compound & symmetry & case & method & remark & result & measured \\
\hline
ZnNi₂IrB & No. 123 & - & HSEsol & without LO-TO splitting & top optical phonon 749 cm-1 & - \\
ordered ReSSe$_{0.5}$Te$_{0.5}$ & P3m1, No. 156 & - & HSE & - & density of states within about 0.2 eV of the Fermi level 0.568 states/eV per atom & - \\
C$_{2}$BiO$_{3}$ & C2/m, No. 12 & biaxially strained by -2.4% in the (100) plane & rVV10 & - & energy relative to the unstrained cell 6.900 meV/atom; mean in-plane stress, positive in tension -3.345 GPa & - \\
cobalt vanadium oxide (Co$_{3}$V$_{2}$O$_{8}$) & P-1, No. 2 & - & GGA-PBEsol & - & volume 11.6 Å³/atom & Co3V2O8 (Cmce): volume 11.07 Å³/atom (diffraction) \\
molybdenum arsenide (MoAs$_{2}$) & Cmc2$_{1}$, No. 36 & - & r²SCAN & without LO-TO splitting & top optical phonon 305 cm-1 & - \\
La$_{4}$Pd$_{2}$Zn$_{2}$BC & I4/mmm, No. 139 & uniaxially strained by -1.2% along [100] & optB88-vdW & - & density of states within about 0.2 eV of the Fermi level 0.684 states/eV per atom & - \\
ZnInAlSe3S & P1 & - & PET-OMAD-S (machine-learned potential) & - & energy of formation -0.71 eV/atom & - \\
ordered Mg$_{0.8}$Cd$_{0.2}$Te & I-4m2, No. 119 & - & TPSS & - & energy of formation -0.82 eV/atom & - \\